First-principles data

compound  symmetry  case  method  remark  result  measured
AsI4Li  C2/m  -  PBE+D3(BJ)  -  CBM effective mass 0.38 m0  -
Si11Sn  Cm  -  GFN1-xTB (tight binding)  doubtful  CBM effective mass 0.39 m0  -
CN4Ta5  R-3m  at 3 GPa  PBEsol  -  mean atomic volume 10.5 Å3/atom  -
AsCaIMg  Pmm2  +2% biaxial strain in the (001) plane  PBEsol  -  lowest zone-center optical phonon frequency (negative if imaginary) 41.20 cm-1  -
FeAl  Pm-3m  +1% uniaxial strain along [001]  PBEsol  -  density of states N(E) averaged over approximately EF ± 0.2 eV 1.077 states/eV per atom; mean Fermi speed 3.179 10⁵ m/s; spin polarization near EF -72.92 %; maximum atom-resolved spin moment 0.735 μB; strain energy 0.694 meV/atom; uniaxial stress (tension positive) 1.852 GPa  unstrained FeAl (Pm-3m): ordered moment 0 μB (for Fe)
SnGeTe2  Cm  +1.2% shear strain between [001] and [010]  LDA  -  strain energy 0.500 meV/atom; τ 0.468 GPa  -
stannite Cu2GeTe4Zn  -  -0.5% biaxial strain in the (001) plane  r²SCAN  -  strain energy 0.329 meV/atom; mean in-plane stress (negative in compression) -0.378 GPa  -
tantalum(IV) carbide (TaC)  P63/mmc  -  MACE-MPA-0 (machine-learned potential)  -  mean atomic volume 11.6 Å3/atom  TaC (Fm-3m): volume 11.04 Å³/atom (diffraction)
Re2Zn  I4/mmm  -  PBEsol  -  E_f 0.12 eV per atom  -
ordered LiCl0.8Br0.2  Immm  -  revPBE  -  calculated minimum direct band gap 5.814 eV  -
tetrairon mononitride (Fe4N)  P-43m  -  PBEsol  -  total magnetic moment per atom 1.41 μB/atom  Fe4N (γ', Pm-3m): saturation moment per atom 1.8 μB (0 K)
Bi2In2Te3  R-3m  -  PBE+D3(BJ)  -  mass per unit volume 7.822 g/cm^3; average nearest-neighbor distance 3.000 angstrom; unit-cell edge length a 4.325 angstrom; unit-cell edge length c 40.51 angstrom; mean bond length between the In site and its 6 nearest neighbours 3.034 angstrom  -
anatase HfO2  I41/amd  -  LDA  -  ΔE (vs. P21/c phase) 72.97 meV/atom  -
Ga3Ni5  Cmmm  -  PBEsol  -  d_max from Ni to its first coordination shell 2.624 angstrom  -
ordered Hf0.5Zr0.5O2  P-4m2  at 3 GPa  r²SCAN  doubtful  hole effective mass (harmonic mean over directions) 1.635 m0  -
B2NP  P-6m2  -  LDA (VWN)  -  calculated band-gap energy 0.39 eV  -